First-principles data

tetragonal B2 Be3 Si1 in P42/nmc, tetragonal
functional: r2SCAN meta-GGA
mean atomic volume: 8.6 Å3/atom

triclinic Al3 Se6 Y1 in P1, triclinic
functional: r²SCAN+rVV10
mean atomic volume: 26.0 Å3/atom

LiMo2O4 in Imma
functional: r²SCAN+U
mean atomic volume: 11.9 Å3/atom

monoclinic calcium metaborate (CaB2O4) in P21, monoclinic
functional: r2SCAN meta-GGA
mean atomic volume: 9.0 Å3/atom
measured: CaB2O4 (Pccn): volume = 10.35 Å³/atom (diffraction)